At the DFT (LDA) level, monoclinic AlGa3N2SbP (Cm) (1 + 1 superlattice) shows a density of states N(E) averaged over approximately E_F ± 0.4 eV of 0.197 states/eV per atom.
According to DFT (LDA), a sheet of WS2 (two layers, parallel, S over W) (remark: doubtful) has an E_vac − E_VBM of 5.51 eV.
According to DFT-PBE, GaInNAs (P3m1) has a formation energy of 0.22 eV per atom.
According to r2SCAN+rVV10, rhombohedral WNbS2Te2 (R3m) (1 + 1 superlattice) (remark: doubtful: it includes the strain energy of another functional's geometry) has a formation energy of -0.65 eV per atom.
At the PBEsol+D3(BJ) level, hexagonal ordered Sn0.5Si0.5C (P6_3mc) shows a hole eff. mass (directional harmonic avg.) of 0.475 mₑ.
At the DFT-PBE level, orthorhombic MoTaTi (Imma) shows a density of states N(E) averaged over approximately E_F ± 0.4 eV of 0.786 states/eV per atom.
At the DFT (LDA) level, trigonal Sn2MgI6 (P-31m) shows a hole eff. mass (directional harmonic avg.) of 0.396 mₑ.
At the AM05 level, tetragonal ordered CsI0.5Br0.5 (P4/mmm) (1 + 1 superlattice) shows a Debye temperature derived from elastic moduli of 110.5 K.
According to PW91, anti-Ruddlesden-Popper Ca4P2O has an electron band mass of 0.27 mₑ.
According to DFT-PBE, monoclinic Zn2Cu2YCeP4 (Pm) (1 + 1 superlattice) has an average nearest-neighbor distance around Ce (CN = 12) of 3.119 Å and an average nearest-neighbor distance around Y (CN = 12) of 3.103 Å.
At the DFT-PBE level, orthorhombic Mo2Ti2CN (Imm2) shows a calculated energy band gap of 0.00 eV.
According to PW91, NbWS4 (P-6m2) has a calculated energy band gap of 0.00 eV.
According to PBE+D3(BJ), a sheet of GaS (two layers, parallel, S over Ga) has an E_vac − E_VBM of 5.93 eV.
At the DFT (LDA) level, rock salt HfN shows a mass per unit volume of 14.37 g/cm^3, an average nearest-neighbor distance of 2.232 Å, a lattice parameter along the a axis of 4.464 Å and an average nearest-neighbor distance around Hf (CN = 6) of 2.232 Å. Measurements on it find a density of 13.84 g/cm³ (cubic, theoretical) and a = 4.52 Å (experimental value quoted from Structure Reports).
At the MACE-MPA-0 (machine-learned potential) level, rhombohedral RuAlBi2O6 (R3) (2 + 2 superlattice) shows a mean atomic volume of 12.2 Å³ per atom.
According to DFT-PBE, tetragonal InCu2Ag (P4/mmm) has a formation energy of 0.05 eV per atom.
According to hybrid DFT (HSE06), a sheet of BN (two layers, parallel, N over N) (remark: doubtful: the step to a band edge, which was taken from another method's bands, may not hold here) has a calculated direct band gap of 5.450 eV.
According to r2SCAN+D3(BJ), hexagonal Ag2Th (P6/mmm) has a calculated energy band gap of 0.00 eV.
According to DFT (r2SCAN), trigonal ordered Cd0.5Zn0.5S0.5Se0.5 (P3m1) has a formation energy of -0.82 eV per atom.
According to DFT-PBE, orthorhombic ordered TaNbCTe0.5S0.5 (Pmm2) (3 + 3 superlattice) has a mean atomic volume of 14.9 Å³ per atom.
According to MACE-MPA-0 (machine-learned potential), trigonal NbTaCN (P3m1) (4 + 4 superlattice) has a formation energy of -0.63 eV per atom.
At the DFT-PBE level, trigonal HfGeSi4C6 (P3m1) (1 + 1 superlattice) shows a mass per unit volume of 5.142 g/cm^3, an average nearest-neighbor distance of 1.928 Å, a lattice parameter along the a axis of 3.193 Å, a c-axis length of 15.93 Å, an average nearest-neighbor distance around Ge (CN = 4) of 1.983 Å and an average nearest-neighbor distance around Hf (CN = 4) of 2.122 Å.
At the DFT-PBEsol level, tetragonal ordered AgIn0.5Ga0.5Se2 (I-4) (1 + 1 superlattice) shows a formation energy of -0.39 eV per atom.
At the DFT-PBE level, Cu (Fm-3m) shows a density of states N(E) averaged over approximately E_F ± 0.4 eV of 0.305 states/eV per atom.